Computed values

With GGA-PBEsol, we obtain for cubic PbTiO3 (space group Pm-3m) a V/N of 12.1 Å3/atom. Experiment gives PbTiO3 (P4mm) a volume of 12.62 Å³/atom (298 K, diffraction). Calculations on Ba2MgCl4I2 (space group I4/mmm) (at 1 GPa) with GGA-PBE yield a calculated smallest direct gap of 3.548 eV.